InB₃N₄ (P-43m) by PBEsol → lattice constant a 4.000 Å, density 5.275 g/cm³, mean distance to the nearest neighbour 1.706 Å
AlB₂N₂P (P3m1), -2% biaxial strain parallel to (0001) by r2SCAN → lattice constant a 2.928 Å, lattice constant c 7.468 Å, density 3.223 g/cm³, mean distance to the nearest neighbour 1.647 Å, shortest distance from Al to its first shell of neighbours 1.828 Å, longest distance from Al to its first shell of neighbours 1.828 Å
B2 OsTi by PBEsol → lattice constant a 3.061 Å, density 13.79 g/cm³, mean distance to the nearest neighbour 2.651 Å, mean distance from Os to its 8 nearest neighbours 2.651 Å [experimental value: a = 3.077 Å (B2)]
AlB2-type TaB₂ by PBEsol → lattice constant a 3.086 Å, lattice constant c 3.285 Å, density 12.42 g/cm³, mean distance to the nearest neighbour 1.995 Å, shortest distance from Ta to its first shell of neighbours 2.423 Å, longest distance from Ta to its first shell of neighbours 2.423 Å [experimental value: a = 3.085 Å (hexagonal), density 12.54 g/cm³ (hexagonal, theoretical density from lattice)]
GeSi3 (P-4m2) by PBEsol → lattice constant a 3.888 Å, lattice constant c 5.494 Å, density 3.136 g/cm³, mean distance to the nearest neighbour 2.372 Å, shortest distance from Si to its first shell of neighbours 2.363 Å, longest distance from Si to its first shell of neighbours 2.398 Å
monoclinic ZrO2 (P21/c), at 12 GPa by PBEsol → lattice constant a 4.964 Å, lattice constant b 5.209 Å, lattice constant c 5.028 Å, density 6.343 g/cm³, mean distance to the nearest neighbour 2.041 Å, shortest distance from O to its first shell of neighbours 2.013 Å [experimental value: ZrO2 (P21/c): a = 5.147, b = 5.204, c = 5.313 Å (X-ray powder diffraction, on the paper's own axes); ZrO2 (baddeleyite, P21/c) at ambient pressure: density 5.7 g/cm³ (specific gravity)]
Heusler LiPd2Ge (Fm-3m) by PBEsol → lattice constant a 5.988 Å, density 9.047 g/cm³, mean distance to the nearest neighbour 2.593 Å, shortest distance from Ge to its first shell of neighbours 2.593 Å, longest distance from Ge to its first shell of neighbours 2.593 Å [experimental value: a = 6.008 Å (Heusler L21, 300 K, powder XRD)]
rock-salt NbC (Fm-3m), at 10 GPa by PBEsol → lattice constant a 4.406 Å, density 8.145 g/cm³, mean distance to the nearest neighbour 2.203 Å, shortest distance from Nb to its first shell of neighbours 2.203 Å, longest distance from Nb to its first shell of neighbours 2.203 Å, change in volume -2.899 % [experimental value: NbC (cubic, Fm-3m) at ambient pressure: density 7.82 g/cm³ (theoretical (fully dense)); NbC (γ, fcc (rock-salt), Fm-3m) at ambient pressure: a = 4.461 Å]
NaInO2 (R-3m), -0.5% uniaxial strain along [0001] by PBEsol → lattice constant a 3.248 Å, lattice constant c 16.31 Å, density 5.679 g/cm³, mean distance to the nearest neighbour 2.265 Å, shortest distance from In to its first shell of neighbours 2.210 Å, longest distance from In to its first shell of neighbours 2.210 Å [experimental value: unstrained NaInO2 (rhombohedral delafossite, R-3m): a = 3.235 Å (hexagonal setting)]
LiBGeO₄ (I-4), -0.8% biaxial strain parallel to (001) by PBEsol → lattice constant a 4.476 Å, lattice constant c 6.957 Å, density 3.678 g/cm³, mean distance to the nearest neighbour 1.588 Å, shortest distance from B to its first shell of neighbours 1.476 Å, longest distance from B to its first shell of neighbours 1.476 Å [experimental value: unstrained LiBGeO4 (I-4): a = 4.508 Å (powder XRD)]
Ni₂Ta (I4/mmm) by PBEsol → lattice constant a 3.135 Å, lattice constant c 7.793 Å, density 12.93 g/cm³, mean distance to the nearest neighbour 2.569 Å [experimental value: a = 3.16, c = 7.95 Å (Cr2Al type, X-ray powder diffraction)]
D022 TiAl3 (I4/mmm) by PBEsol → lattice constant a 3.815 Å, lattice constant c 8.543 Å, density 3.441 g/cm³, mean distance to the nearest neighbour 2.697 Å [experimental value: a = 3.846, c = 8.607 Å, density 3.36 g/cm³]